Computed values

PET-MAD-S 1.6 (machine-learned potential) predicts that Au2CuPbTe4 (space group No. 121) has a VRH shear modulus G of 9.85 GPa, a Young's modulus (Voigt–Reuss–Hill average) of 27.72 GPa, an elastic stiffness constant C11 of 57.16 GPa, an elastic stiffness constant C12 of 45.88 GPa, an elastic stiffness constant C13 of 46.86 GPa and an elastic stiffness constant C33 of 54.26 GPa. PBEsol predicts that Pt4Pd4Ga (space group No. 139) (at the lattice parameters of Pt4Ni4Ga) has a N(E) within ~0.2 eV of EF of 0.810 states/eV per atom, a VRH shear modulus G of 121.2 GPa, a Young's modulus (Voigt–Reuss–Hill average) of 333.6 GPa, an elastic stiffness constant C11 of 666.8 GPa, an elastic stiffness constant C12 of 282.0 GPa and an elastic stiffness constant C13 of 399.9 GPa. r²SCAN gives Ag3TaSSe3 (space group No. 160) (ε_biax = +2% in the (11-20) plane) a directionally averaged hole effective mass (harmonic mean) of 0.724 m_e, a total energy per atom referenced to zero strain of 2.586 meV/atom and an avg. in-plane stress (+ = tension) of 0.712 GPa. PBEsol predicts that B2Al2P3Sb (space group No. 8) has a bulk modulus K of 102 GPa. LAK predicts that HfAg3 (space group No. 129) has a N(E) within ~0.2 eV of EF of 0.387 states/eV per atom. r²SCAN gives ZrMnGe (space group P-62m) (remark: doubtful: it includes the strain energy of another functional's geometry) a formation enthalpy of -0.69 eV/atom. PBEsol predicts that CrAs (space group No. 109) has a N(E) within ~0.2 eV of EF of 0.767 states/eV per atom, a Fermi velocity averaged over the Fermi surface of 2.181 10⁵ m/s, a spin polarization near EF of 4.29 % and a largest atomic spin magnetic moment of 0.687 μB. In the lab, CrAs (phase not stated) shows an ordered moment of 1.7 μB (for Cr, helimagnetic, ambient pressure, neutron diffraction). PET-MAD-S 1.6 (machine-learned potential) gives SrMg2Au2In2 (space group No. 166) a volume of 24.0 Å³ per atom. PBEsol predicts that PbGe4SiN8 (space group I-4) (remark: doubtful) has a directionally averaged hole effective mass (harmonic mean) of 1.409 m_e. r²SCAN gives Ca2CdSb2 (space group No. 36) a formation enthalpy of -0.96 eV/atom. TPSS gives Si5C3 (space group No. 115) (pressure: 1.5 GPa) a calculated VBM–CBM gap of 0.00 eV. r²SCAN+D3(BJ) predicts that C8H10N2O6 (space group P1) (at 3 GPa) has a volume of 7.8 Å³ per atom. Measurements on C8H10N2O6 (P1) at ambient pressure find a volume of 9.63 Å³/atom (293 K, diffraction). PBEsol gives NiCu6 (space group R-3) a lowest zone-center optical phonon frequency (negative if imaginary) of 152.2 cm-1. r²SCAN+rVV10 gives Pb2RuTaO6 (space group P4/mmm) a net spin moment of 0.10 μB per atom. LDA predicts that LaTaO4 (space group No. 61) has a directionally averaged hole effective mass (harmonic mean) of 1.507 m_e. DD-r²SCANH gives Ba2GeSe4 (space group P21/m) (+3% biaxial strain in the (100) plane) a calculated VBM–CBM gap of 2.94 eV.